Task: estimate the HSE06@PBE result for B2Al4PAs5 [#8].
Answer: calculated E_g^dir 1.014 eV

Task: estimate the HSE06 hybrid DFT result for HfP2S6 [#43].
Answer: calculated E_g^dir 3.380 eV

Q: What does HSE06@PBE give for In7AlP7As [#6]?
A: The calculated E_g^dir is 1.327 eV.

Q: What does HSE06@PBE give for rutile-type zirconia [#136]?
A: The calculated E_g^dir is 5.652 eV.
Experiment gives ZrO2 (monoclinic, P21/c) a smallest direct gap of 5.3 eV (electron energy loss spectroscopy).